Calculated properties

crystal; symmetry; case; theory; result; measured
MnSe; P63/mmc; spins parallel; HSE06; "electronic DOS in a window of about ±0.4 eV centered on the Fermi energy 0.169 states/eV per atom; degree of spin polarisation around EF 40.38 %; maximum local spin moment 4.398 μB"; -
Sn2Ge3Se2Te3; C2/m; -; PET-OMAD-S (machine-learned potential); bulk modulus K 50 GPa; -
PtHf3; Pm-3n; -; PBEsol; atomic volume 19 Å³ per atom; -
Sr3NiO; Pm-3m; -; PBEsol+DMFT; "largest screened d-shell local moment in the paramagnetic phase 0.724 μB; maximum instantaneous local moment of a d shell 1.049 μB; quasiparticle mass renormalisation 2.123"; -
Ir21B6Sn2; Fm-3m; -; r2SCAN; atomic volume 13 Å³ per atom; -
C2H2N2S2; Pbca; at 4.5 GPa; r²SCAN+D3(BJ)-ATM; atomic volume 12 Å³ per atom; C2H2N2S2 (Pbca) at ambient pressure: volume 14.53 Å³/atom (296 K, diffraction)
Ni5Co4FeMn2; Pmm2; +3% biaxial strain in the (001) plane; PBEsol; "electronic DOS in a window of about ±0.4 eV centered on the Fermi energy 1.258 states/eV per atom; degree of spin polarisation around EF -0.64 %; maximum local spin moment 2.850 μB; mean in-plane stress (negative in compression) 6.010 GPa"; -
Na2ZnGeTe4; I-4; on the lattice of Na2ZnSnTe4; HSE06; "avg. NN distance rNN 2.767 Å; average of the 4 shortest interatomic distances from the Ge site 2.611 Å"; -
K2SrZn2S4; C2/m; -; evGW@r²SCAN; calculated energy gap 4.4 eV; -
Zn3Sn; Pm-3m; -; HSE06; calculated energy gap 0.0 eV; -
SnGe11Si2; R3m; at 6 GPa; r2SCAN; atomic volume 22 Å³ per atom; -
Cu2GeSe3; Cc; -; r2SCAN; ΔHf -0.3 eV/atom; formation enthalpy -173.9 kJ/mol (powder, 298 K, EMF with a solid Cu+ electrolyte)
HgZn5S5Se; P3m1; -; TASK; "harmonic mean of the directional hole effective masses 0.621 m_0; median energy of optical transitions 7.447 eV"; -
Ta2ZrC; Cmmm; -; SG4; atomic volume 16 Å³ per atom; -
wurtzite GaP; P63mc; +3.38% shear strain between [1-100] and [11-20]; LMBJ; electron effective mass m* 0.37 m_0; unstrained GaP (F-43m): electron mass 0.254 m_e
PbCsGeO3F; P-6m2; -; LAK; calculated lowest direct band-gap energy E_dir 3.764 eV; -
CoTa2; I4/mcm; -1.6% uniaxial strain along [001]; PBEsol; atomic volume 15 Å³ per atom; unstrained CoTa2 (I4/mcm): volume 15.49 Å³/atom (diffraction)
GaCu2AgS4; Pmn21; -2% uniaxial strain along [001]; TPSS; electronic DOS in a window of about ±0.4 eV centered on the Fermi energy 0.682 states/eV per atom; -
Pb2SrAs2; P-3m1; -; r2SCAN; "C13 26.44 GPa; C33 44.28 GPa; C44 19.41 GPa; polycrystalline Poisson's ratio ν (Hill average) 0.423"; -
LaSH; P-6m2; at 9 GPa; LDA; calculated energy gap 1.7 eV; -
NbScO4; Cmmm; +0.8% uniaxial strain along [100]; LDA; atomic volume 12 Å³ per atom; -
V6O; P-31m; -; TM; ΔHf -0.5 eV/atom; -
Co4TaNb3; P4/mmm; -; r²SCAN+SOC; total magnetic moment per atom 0.9 μB/atom; -
AlIn3P2Sb2; P-4m2; -; mBEEF; electron effective mass m* 0.05 m_0; -